Compound & Space group & System & Method & Atomic volume [Å3/atom] & lab value \\
\hline
Nb3Pt2 & I4/mmm & - & PET-MAD-S 1.6 (machine-learned potential) & 17.2 & - \\
chalcostibite CuSbS$_{2}$ & Pnma & at p = 3 GPa & HSE06 & 19.9 & CuSbS2 (Pnma) at ambient pressure: volume = 20.69 Å³/atom (diffraction) \\
D019 Ti3In & P63/mmc & +0.5% biaxial strain in the (0001) plane & PET-OMat-S (machine-learned potential) & 18.3 & - \\
NbScCa$_{2}$O$_{6}$ & Fm$\bar{3}$m & - & r2SCAN & 12.9 & - \\
InLaH$_{6}$ & R$\bar{3}$m & - & MACE-MPA-0 (machine-learned potential) & 10.7 & - \\
Mo$_{2}$Zr$_{3}$HfSi$_{4}$ & Imma & - & PET-OMat-S (machine-learned potential) & 17.1 & - \\
SnTiTe$_{4}$ & Cmc2$_{1}$ & - & rev-vdW-DF2 & 29.9 & - \\
W8Co & I4/mmm & - & r2SCAN & 15.5 & - \\
ScGe$_{3}$BiTe$_{6}$ & R3m & at p = 6 GPa & LDA & 25.5 & - \\
Ge$_{7}$C & P$\bar{4}$3m & (111) biaxial strain, ε = +0.8% & PBEsol & 20.1 & - \\
BeMg3S2Se2 & R3m & - & PET-OMAD-S (machine-learned potential) & 22.0 & - \\
SnPt$_{2}$GeSe$_{2}$ & P2$_{1}$ & - & HSE06 & 19.5 & - \\
C$_{3}$H$_{5}$N$_{9}$ & P$\bar{1}$ & at p = 1.5 GPa & PET-MAD-S 1.6+D3(BJ) (machine-learned potential) & 8.9 & C3H5N9 (P-1) at ambient pressure: volume = 9.92 Å³/atom (150 K, diffraction) \\
Sn$_{2}$CuBa & Cmcm & - & r2SCAN & 27.4 & - \\
C18H10S4 & P-1 & - & r2SCAN+D3(BJ) & 12.0 & - \\
C3H8ClNO4 & P21/c & at 4 GPa & SCAN+rVV10 & 7.6 & C3H8ClNO4 (P21/c) at ambient pressure: volume = 9.71 Å³/atom (293 K, diffraction) \\